PBE+D3 run on α-SnO in P4/nmm, nanosheet, 2-layer finished: E_vac − E_VBM = 4.51 eV [experiment: SnO (P4/nmm): ionisation energy = 4.65 eV (film, p-type, measured in air, photoelectron spectroscopy in air)]
LAK run on strontianite (SrCO3) in Pnma, (001) surface, 16.8 Å film (remark: doubtful: it includes the strain energy of another functional's geometry) finished: γ_surf = 0.78 J m-2
LDA run on tetragonal Li2PtF6 in P42/mnm, (001) facet, slab thickness = 9.2 Å finished: electron affinity = 4.51 eV
r²SCAN run on orthorhombic NbPS in Immm finished: average volume per atom = 16.3 A^3/atom [experiment: volume = 16.08 Å³/atom (diffraction)]
r²SCAN run on monoclinic In2Ga3AlSb5As in Cm finished: enthalpy of formation = -0.24 eV atom⁻¹
GGA-PBEsol run on orthorhombic TiPtSi2 in Pmn21, (100) facet, slab thickness = 3.6 Å finished: calculated E_gap = 0.00 eV
GGA-PBEsol run on monoclinic ordered K2Se2.5S0.5 in Cm finished: enthalpy of formation = -0.79 eV atom⁻¹
GGA-PBE run on monoclinic Sn2Sc2Te5 in Cm finished: transverse acoustic velocity vT in polycrystalline form = 1.971 km s⁻¹, Debye temperature derived from elastic moduli = 204.6 K
AM05 run on In3AlGaP5 in Cm finished: calculated lowest direct bandgap = 1.317 eV
GGA-PBE run on bcc In, zinc on a lattice site, substitution level 1/32 finished: ΔE_sub = 0.17 eV
r2SCAN+rVV10 run on orthorhombic NiSi in Pmmn, (100) facet, slab thickness = 13.3 Å finished: work function = 4.91 eV [experiment: NiSi (Pnma): work function = 4.84 eV (approximate value)]
GGA-PBEsol run on trigonal Ti3Nb3Al2C4 in P-3m1 finished: cell parameter a = 3.083 Å, unit cell dimension c = 18.66 Å
PET-OMat-S+D3(BJ) (machine-learned potential) run on triclinic Bi3SbTe6 in P1, tellurium-site phosphorus (site 1 of 6), substitution level 1/18 finished: ΔE_sub = 1.04 eV
MACE-MPA-0 (machine-learned potential) run on rhombohedral InAlAsSb in R3m, (11-20) facet, slab thickness = 6.5 Å finished: γ_surf = 0.36 J m-2
HSE run on ordered Mg0.5Cd0.5I2, neutral magnesium-on-cadmium antisite in a sheet, 36-atom host supercell finished: calculated widest DOS gap near the Fermi level EF = 3.476 eV, calculated ε(lowest unoccupied) − ε(highest occupied) = 3.476 eV
GGA-PBEsol run on face-centered cubic Au, (001) facet, slab thickness = 6.1 Å finished: mean density of states in a window of roughly ±0.2 eV centred on EF = 0.312 states/eV per atom